Computed values

| compound | symmetry | case | measured | method | remark | result |
|---|---|---|---|---|---|---|
| W₂VS₅Te | Cm | - | - | HSE06+D3(BJ) | doubtful | calculated electronic band gap 0.28 eV |
| BeOsSn | I4mm | - | - | LAK | - | formation energy 0.10 eV atom⁻¹ |
| cubic caesium cadmium chloride | Pm3̄m | - | CsCdCl3 (6-layer polytype, P63/mmc): formation enthalpy -873 kJ/mol (powder, 298.1 K, solution calorimetry) | PBEsol | - | formation energy -1.55 eV atom⁻¹ |
| Zr₃PbO₈ | C222 | - | - | revTPSS | doubtful: it includes the strain energy of another functional's geometry | energy of mixing ΔE_mix (reference states: PbO₂ and ZrO₂, both in space group I41/amd) 17.89 meV per atom |
| MgNi₂B₂ | I4/mmm | - | - | PBEsol | without LO-TO splitting | highest optical phonon frequency at Γ 704 1/cm |
| monoclinic copper germanium sulfide | Cc | - | - | PET-MAD-S 1.6 (machine-learned potential) | - | atomic volume 18.3 Å^3/atom |
| Hf₂AuB₂ | Cmmm | - | - | rev-vdW-DF2 | doubtful: it includes the strain energy of another functional's geometry | formation energy -0.82 eV atom⁻¹ |
| PbZnSe₂ | P6₃mc | - | - | PBEsol | - | atomic volume 29.0 Å^3/atom |
| BaSrCuO₂Se | I4/mmm | - | - | r2SCAN | - | lattice constant a 5.614 angstrom; c 14.48 angstrom; density 5.812 g cm⁻³; mean NN distance 2.432 angstrom; smallest first-neighbour distance of barium 2.712 angstrom; longest Ba bond length in the first coordination shell 2.712 angstrom |
| rock salt scandium monosulfide | - | +2.4% [110] uniaxial strain | - | r2SCAN | - | lowest optical-branch frequency at the BZ center (negative for an imaginary mode) 302.9 1/cm |
| K₂AlGaS₄ | C2 | - | - | r2SCAN | - | atomic volume 27.0 Å^3/atom |
| TiPt | Cmcm | - | - | PET-OMat-S (machine-learned potential) | - | formation energy -0.92 eV atom⁻¹ |
| CaLiAs | I4/mmm | - | - | optB86b-vdW | - | formation energy -0.94 eV atom⁻¹ |
| KBiSe₂ | R3m | pressure: 1.5 GPa | KBiSe2 (alloy, Fm-3m) at ambient pressure: band gap 0.84 eV (diffuse reflectance) | DD-RSH-CAM | - | calculated direct gap Eg,dir 2.149 eV |
| W₅S₆Se₄ | Cm | - | - | r2SCAN+D3(BJ) | - | ⟨dNN⟩ (W site, 6-fold coordination) 2.454 angstrom |
| Ga₃AsSb₂ | P6₃mc | - | - | PBEsol | without LO-TO splitting | highest optical phonon frequency at Γ 246 1/cm |
| Rb2PtO2 | Immm | - | - | EV93 | - | hole effective mass mh* harmonically averaged over directions 1.654 m_0 |
| ZnSbO2I | P21/m | - | - | mTASK | - | calculated electronic band gap 3.58 eV |
| Cu₃Zn | I4/mmm | - | - | vdW-DF-C09 | - | density of states N(E) averaged over approximately EF ± 0.2 eV 0.280 states/eV per atom; Fermi velocity averaged over the Fermi surface 11.62 10⁵ m/s |
| Ir₅Cd | P4/mmm | in the Pt₅Cd lattice | - | optB88-vdW | - | calculated electronic band gap 0.00 eV |
| HfTi2O6 | P-31m | - | - | r2SCAN | - | density 6.236 g cm⁻³; mean NN distance 1.971 angstrom; lattice constant a 5.011 angstrom; c 4.534 angstrom; ⟨dNN⟩ (Ti site, 6-fold coordination) 1.955 angstrom |
| α-tellurium dioxide | - | under biaxial strain of -2% in the (110) plane | unstrained TeO2 (P41212): refractive index 2.26 (at 633 nm) | HSE06+BSE | - | n at 589 nm including e–h interaction 2.565 |
| Zr3AlC2N2 | P3m1 | - | - | r2SCAN | - | density of states N(E) averaged over approximately EF ± 0.2 eV 0.235 states/eV per atom |
| LiScAgAl | F4̄3m | - | - | PBEsol | - | atomic volume 16.5 Å^3/atom |
| MgLuCu₃Ag | R3m | in the MgScCu₃Ag lattice | - | HSE06 | - | lowest optical-branch frequency at the BZ center (negative for an imaginary mode) 86.42 1/cm |
| Li₃BrI₂ | I4/mmm | - | - | PBEsol | - | highest Gamma-point phonon wavenumber of the calculated cell 279.3 1/cm |
| ZrNb4 | C2/m | - | - | HSE06 | - | lowest optical-branch frequency at the BZ center (negative for an imaginary mode) -49.73 1/cm |
| BaS₂ (barium disulfide) | I4/mcm | - | - | r2SCAN | - | formation energy -1.67 eV atom⁻¹ |
| Ta2Ti2CN3 | P3m1 | - | - | PBEsol | - | polycrystalline transverse sound velocity 4.017 km/s; θD from the mean sound velocity 610.9 K |
| Mg₂Zn₂OTe₃ | Cm | - | - | r2SCAN | - | ⟨dNN⟩ (O site, 4-fold coordination) 2.147 angstrom |
| Cs3Rb3Cl2Br4 | C2 | - | - | optB88-vdW | - | energy of mixing ΔE_mix (reference states: Cs₃ClBr₂ and Rb₃ClBr₂, both in space group Immm) 4.669 meV per atom |
| Hf₂SiN | P6₃/mmc | - | - | MACE-MPA-0 (machine-learned potential) | - | atomic volume 15.0 Å^3/atom |